Computed values

crystal & space group & case & method & remark & result & experiment \\
\hline
wurtzite SiGe & P63mc & at 2 GPa & DFT-PBEsol & - & volume 21 Å³/atom & - \\
zinc-blende gallium phosphide & - & uniaxial strain ∥ [110]: -2% & DFT-PBEsol & without LO-TO splitting & highest zone-center phonon 363 cm-1 & unstrained GaP (zinc blende, F-43m): highest zone-centre phonon 367.3 cm⁻¹ (300 K, Raman scattering) \\
δ-molybdenum mononitride & P63mc, No. 186 & (0001) plane strained biaxially by +2.4% & DFT-PBE & - & density of states within about 0.4 eV of the Fermi level 0.395 states/eV per atom; energy relative to the unstrained cell 19.77 meV/atom; mean in-plane stress, positive in tension 12.47 GPa & - \\
CPb9 & I-4, No. 82 & - & SevenNet-l3i5 (machine-learned potential) & doubtful: it relaxed to a cell whose proportions differ from the given one's by over 8% & formation energy 0.4 eV/atom & - \\
CaSrNb2O6 & Pmm2, No. 25 & - & MACE-MPA-0 (machine-learned potential) & - & bulk modulus 159 GPa & - \\
Bi3SbSe6 & - & isolated sheet & LAK & doubtful & electron affinity 4.7 eV & - \\
Cd3GaN & Pm-3m & - & PET-OMAD-S (machine-learned potential) & without LO-TO splitting & highest zone-center phonon 381 cm-1 & - \\
NdYAu2Bi4 & P4mm, No. 99 & - & MACE-MPA-0 (machine-learned potential) & without LO-TO splitting & highest zone-center phonon 115 cm-1 & - \\